Calculated properties

Task: estimate the DFT-PBE result for ZnMnO2 in P3m1, No. 156 (+3% equibiaxial strain in (0001), other strain components zero).
Answer: net magnetization 1.2 Bohr magnetons per atom

Q: What does DFT-PBEsol give for hexagonal Fe2P (FM ordering)?
A: The net magnetization is 0.9 Bohr magnetons per atom.
As measured, Fe2P (hexagonal, P-62m) has a saturation moment per atom of 0.98 μB.

Q: What does DFT-PBE give for Co8Sr3C6 in Fmmm, No. 69?
A: The net magnetization is 0.2 Bohr magnetons per atom.

Q: What does DFT (LDA) give for NiCo2Fe in P4/mmm, No. 123 (-2% uniaxial strain parallel to [100])?
A: The net magnetization is 1.5 Bohr magnetons per atom.

Task: estimate the DFT-r2SCAN result for Fe3NiP in Pm-3m.
Answer: net magnetization 1.6 Bohr magnetons per atom

Task: estimate the DFT-r2SCAN result for SnRuSr2O6 in P4/mmm, No. 123 (remark: doubtful).
Answer: net magnetization 0.2 Bohr magnetons per atom

Task: estimate the DFT-r2SCAN result for Cr2CuAgO4 in C2/m, No. 12.
Answer: net magnetization 0.8 Bohr magnetons per atom

Task: estimate the DFT-PBE result for LuCoMnO4 in R3m.
Answer: net magnetization 1.0 Bohr magnetons per atom

Q: What does DFT-r2SCAN give for Zn8MnMgO10 in P3m1, No. 156?
A: The net magnetization is 0.2 Bohr magnetons per atom.

Task: estimate the DFT-PBE result for NiPdPtCo in Pm, No. 6 (under biaxial strain of -0.5% in the (001) plane).
Answer: net magnetization 0.8 Bohr magnetons per atom

Q: What does DFT-PBE give for Ag3Pd3Mn2 in I4mm, No. 107 (-0.75% uniaxial strain parallel to [001])?
A: The net magnetization is 1.1 Bohr magnetons per atom.

Task: estimate the DFT-PBE result for FeNi in R-3m.
Answer: net magnetization 1.6 Bohr magnetons per atom
Experimentally, Fe0.5Ni0.5 (alloy, Fm-3m) has a saturation moment per atom of 1.69 μB (experimental value quoted from Swartzendruber et al.).

Q: What does DFT-r2SCAN give for VCoBa2O6 in P-3m1, No. 164?
A: The net magnetization is 0.0 Bohr magnetons per atom.

Task: estimate the DFT (LDA) result for FeO in I-4m2, No. 119 (at 3 GPa).
Answer: net magnetization 0.0 Bohr magnetons per atom

Task: estimate the DFT-PBE result for NbFeCaSrO6 in F-43m, No. 216 (at 5 GPa) (remark: doubtful).
Answer: net magnetization 0.1 Bohr magnetons per atom

Task: estimate the DFT (LDA) result for VWS2Te2 in P3m1, No. 156 (under biaxial strain of +4.5% in the (0001) plane).
Answer: net magnetization 0.1 Bohr magnetons per atom

Q: What does optB88-vdW give for NiAuFe2 in P2/m, No. 10?
A: The net magnetization is 1.5 Bohr magnetons per atom.

Q: What does DFT-r2SCAN give for FeCo in P-6m2, No. 187 (-1.5% equibiaxial strain in (0001), other strain components zero)?
A: The net magnetization is 2.3 Bohr magnetons per atom.
Measurements on unstrained FeCo (phase not stated) find a saturation moment per atom of 2.4 μB (293 K).

Q: What does DFT-PBEsol give for Mn2As in P4/nmm, No. 129?
A: The net magnetization is 1.6 Bohr magnetons per atom.

Task: estimate the AM05 result for CrLaO3 in Pnma, No. 62 (at the lattice parameters of YCrO3).
Answer: net magnetization 0.6 Bohr magnetons per atom

Q: What does SCAN give for Ce2AsO2 in I4/mmm, No. 139?
A: The net magnetization is 0.2 Bohr magnetons per atom.

Q: What does RPBE give for MnFe2Ni9 in P4/mmm (+2.25% biaxial strain in the (001) plane)?
A: The net magnetization is 1.2 Bohr magnetons per atom.

Q: What does DFT-PBE give for CoRu3 in Pmm2, No. 25?
A: The net magnetization is 0.1 Bohr magnetons per atom.

Q: What does DFT-PBE give for Ga2Ni4K in I4/mcm, No. 140?
A: The net magnetization is 0.0 Bohr magnetons per atom.